Computed values

Compound & Space group & Case & expt. & Method & Remark & Result \\
\hline
SrO & P6$_{3}$/mmc, #194 & -2% biaxial strain in the (11-20) plane & SrO (Fm-3m): smallest direct gap 5.79 eV (at X, at an unstated temperature, by optical measurements, on a single crystal) & DD-r2SCANH & - & calculated E$_{g}$ (direct) 5.674 eV; median energy of optical transitions 11.61 eV \\
VRuNiSi$_{3}$ & R3m, #160 & - & - & DFT-r2SCAN & - & average volume per atom 14.2 A^3/atom \\
Ir5CuAl4 & P4/mmm & -1.5% biaxial strain in the (001) plane & - & DFT-r2SCAN & - & average volume per atom 13.1 A^3/atom \\
Cr$_{3}$Fe$_{2}$Ni$_{2}$ & Imm2, #44 & at 15 GPa & - & DFT-PBEsol & doubtful & lattice parameter a 2.348 angstrom; b 3.551 angstrom; unit-cell edge length c 17.01 angstrom; density 9.020 g/cm3; nearest-neighbor distance averaged over all atoms 2.348 angstrom; avg. NN distance at the Cr site (12 neighbors) 2.440 angstrom \\
C$_{12}$H$_{16}$CdN$_{2}$O$_{8}$ & C2/m, #12 & at 3 GPa & - & HSE06+D3(BJ) & doubtful & hole conductivity effective mass (directional harmonic mean) 2.891 m₀ \\
MgSrCaFeO$_{6}$ & F$\bar{4}$3m, #216 & - & - & DFT-PBEsol & - & density of states within about 0.2 eV of the Fermi energy 0.325 states/eV per atom; near-E$_{F}$ spin polarization -89.87 %; maximum local spin moment 2.195 μB \\
LaAuSe$_{2}$ & Pnnm, #58 & - & - & DFT-r2SCAN & - & electron effective mass m* 0.40 m₀ \\
Rb$_{2}$TaNbO$_{6}$ & Imm2, #44 & - & - & PET-MAD-S 1.6 (machine-learned potential) & - & average volume per atom 13.6 A^3/atom \\